Calculated properties

cubic niobium-tin by r²SCAN => calculated energy gap 0.0 eV [measured: band gap = 0 eV (A15, a metal, no gap)]
ZrNbRuC [P-6m2] by r2SCAN+SOC => formation energy from the elements -0.5 eV per atom
CuAuZnGeSe4 [I-4] by HSE => mean atomic volume 23 A^3/atom
KO3 [P21] by HSE => calculated energy gap 0.0 eV
TiMo2Co [Imm2] by HSE => formation energy from the elements -0.1 eV per atom
Ba2TeSe2S [P1] by mBEEF => mean atomic volume 35 A^3/atom
TaBiV2O10 [Amm2] by r²SCAN => calculated density 4.898 g/cm3, average nearest-neighbor distance ⟨d_NN⟩ 1.789 angstrom, unit cell dimension a 6.960 angstrom, b-axis lattice constant 6.954 angstrom, unit-cell parameter c 9.131 angstrom, average distance from the Bi site to its 5 nearest neighbors 2.052 angstrom
NaLi2BrI2 [I4/mmm], at 2 GPa by r²SCAN => static relative permittivity 12
TiWN [P31m] by r2SCAN+rVV10 => mean atomic volume 12 A^3/atom
Rb2CuBi [Cmcm] by PET-OMat-S (machine-learned potential) => formation energy from the elements -0.2 eV per atom
Mg4SSe3 [R3m] by DFT-LDA => mean atomic volume 25 A^3/atom
tetragonal SrCuO2, shear strain of +6.75% between the [110] and [001] directions by AM05 => electronic DOS in a window of about ±0.2 eV centered on the Fermi energy 0.179 states/eV per atom, average band velocity magnitude at E_F 6.719 10⁵ m/s, E(ε) − E(0) 9.785 meV atom⁻¹, τ 3.554 GPa
AgAuSn8 [C222] by MACE-MPA-0 (machine-learned potential) (remark: without LO-TO splitting) => highest phonon wavenumber at q = 0 (without LO–TO splitting) 127 cm⁻¹
AlGe3C3N [Pm] by DFT-LDA => bulk modulus K 195 GPa
PdAuAgIn [I-4m2] by HSE => mean atomic volume 18 A^3/atom
Ca2Zn3Se4Te [Imm2] by GGA-PBEsol => mean atomic volume 28 A^3/atom
ZnTa2Se6 [P42/mnm] by r²SCAN => electronic DOS in a window of about ±0.4 eV centered on the Fermi energy 0.262 states/eV per atom
Mo2Ru3Cu2Rh [Amm2] by GGA-PBEsol => Debye characteristic temperature from elastic data 460.3 K
cubic antiperovskite Mg3NSb, at 2 GPa by GGA-PBEsol => mean atomic volume 16 A^3/atom
IO2F [Cc], +3% biaxial strain in the (010) plane by rVV10 (remark: without LO-TO splitting) => highest phonon wavenumber at q = 0 (without LO–TO splitting) 820 cm⁻¹
LiSi2P3 [Imm2] by SCAN+rVV10 => m_e* 0.32 m₀
Ga5As4Sb [R3m], at 3 GPa by r²SCAN => calculated energy gap 0.3 eV
TaWCu2 [Pm] by HSE => bulk modulus K 195 GPa
silicon [C2/m], under biaxial strain of +3% in the (001) plane by PBEsol on HSE06 bands+SOC => direction-averaged μ_e at 300 K 422.9 cm² V⁻¹ s⁻¹, mean mobility of electrons parallel to the strained plane at T = 300 K 574.5 cm² V⁻¹ s⁻¹, electron mobility perpendicular to the strained plane at 300 K 119.8 cm² V⁻¹ s⁻¹, Tr(μ_h)/3 at T = 300 K 2938 cm² V⁻¹ s⁻¹, μ_p (∥ strained plane, avg., 300 K) 2389 cm² V⁻¹ s⁻¹, μ_p normal to the strained plane at 300 K 4037 cm² V⁻¹ s⁻¹ [measured: unstrained Si (Fd-3m): hole mobility = 500 cm²/(V s) (295 K, drift mobility); unstrained Si (phase not stated): electron mobility = 1350 cm²/(V s) (300 K, pure, intrinsic)]
Sc2RhPt [P4/mmm] by r²SCAN => electronic DOS in a window of about ±0.2 eV centered on the Fermi energy 0.480 states/eV per atom, average band velocity magnitude at E_F 6.036 10⁵ m/s
BePbSb2 [I-42d], under biaxial strain of +1% in the (100) plane by r²SCAN (remark: without LO-TO splitting) => highest phonon wavenumber at q = 0 (without LO–TO splitting) 460 cm⁻¹
RuCuAl [Cmcm] by DFT-LDA => formation energy from the elements -0.2 eV per atom
MgPb3S4 [C2/m] by HSE => formation energy from the elements -0.8 eV per atom
zircon-type yttrium orthovanadate by r²SCAN => average κ_L at 300 K 9.320 W/mK, in-plane (⊥ c) lattice thermal conductivity at 300 K 8.197 W/mK, c-axis lattice thermal conductivity at 300 K 11.57 W/mK, mean κ_lat of the monoisotopic crystal at T = 300 K 9.331 W/mK [measured: thermal conductivity = 9.5 W/(m K) (single crystal, along c, undoped, approximate literature average), thermal conductivity = 8.9 W/(m K) (in the basal plane, 295 K, quasi-one-dimensional flash method), thermal conductivity = 12.1 W/(m K) (along c, 295 K, quasi-one-dimensional flash method)]
YGaV2O8 [I-4] by SevenNet-0 (machine-learned potential) => mean atomic volume 11 A^3/atom
SrZrAu2Zn2 [P-3m1] by PET-OMAD-S (machine-learned potential) => G_H 31.96 GPa, Young's modulus E in the Hill approximation 83.89 GPa, C11 162.1 GPa, C12 76.57 GPa, C13 35.00 GPa, C33 94.78 GPa
rutile germanium dioxide, under biaxial strain of +2% in the (110) plane by DFT-LDA => mean atomic volume 10 A^3/atom [measured: unstrained GeO2 (P42/mnm): volume = 9.22 Å³/atom (diffraction)]